Simulation summary

At the PBEsol+D3(BJ) level, a neutral gallium-on-silicon antisite defect (site 2 of 2) in GaCuSi$_2$O$_6$ (R3) (relative to the pure elements, supercell of 40 atoms) (remark: doubtful: it includes the strain energy of another functional's geometry) shows an E$_f$ of 2.27 eV.
At the PBEsol level, Er substituting for Ce in CeMnNi4 (F-43m) (1 in 4) shows a lattice parameter a of 6.832 angstrom, an average distance from the impurity site to the 16 nearest atoms of 2.850 angstrom and a relative change in mean atomic volume of -0.589 %.
According to PBEsol, manganese incorporated on the cobalt sublattice (site 2 of 2) in Al$_4$CuNiCo$_2$ (P4mm) (substituted fraction x = 1/8) has a lattice parameter a of 2.851 angstrom, a c-axis length of 11.62 angstrom, an average distance from the impurity site to the 8 nearest atoms of 2.438 angstrom and a relative change in mean atomic volume of 0.405 %.
According to PBEsol, a neutral vacant oxygen site (1-fold site) in zinc metavanadate (ZnV$_2$O$_6$) (Amm2) (relative to the pure elements, supercell of 36 atoms) has an E$_f$ of 3.62 eV.
According to LDA+SOC, a (10$\bar{1}$0)-oriented surface of Al$_5$Co (P$\bar{3}$m1) (d$_{slab}$ = 4.9 Å) has a computed band gap E$_g$ of 0.00 eV.
According to LDA, the (11-20) surface of LuAgTe2 (P-3m1) (10.6 Å film) has a VBM depth below vacuum of 5.33 eV.
According to PBEsol, cadmium oxide (CdO) (P6$_3$/m) has a V/N of 19.4 Å³ per atom. In experiments on CdO (Fm-3m), the volume is 12.94 Å³/atom (diffraction).
According to rVV10, antimony incorporated on the niobium sublattice in MoNbTa$_2$Se$_8$ (P$\bar{6}$m2) (substituted fraction x = 1/4) has a substitution energy E$_{sub}$ of 3.56 eV.
At the r²SCAN+SOC level, a (110)-oriented surface of AuNb$_8$ (I4/mmm) (d$_{slab}$ = 13.7 Å) shows a WF of 4.51 eV.
At the MACE-MPA-0 (machine-learned potential) level, V$_2$TaHfGe$_2$ (Cmcm) shows a Hill shear modulus of 71.60 GPa, an E$_{VRH}$ of 188.6 GPa, a max. Γ phonon freq. (computed cell) of 292.5 cm-1, an isotropic Poisson ratio (VRH) of 0.317, a polycrystalline longitudinal sound velocity of 5.040 km/s and a speed of sound (shear waves, polycrystal) of 2.608 km/s.
According to HSE06, a 2D slab of ZnSnSSe (P3m1) (thickness of 3 layers) (remark: doubtful: the cells may differ in a second way, such as a distortion that only some of them made, so their differences needn't come from the stated change) has an electron effective mass m* of 0.47 m_e.
At the BLYP level, AlB2-type chromium diboride (P6/mmm) shows a total magnetic moment per atom of 0.31 μ_B/atom.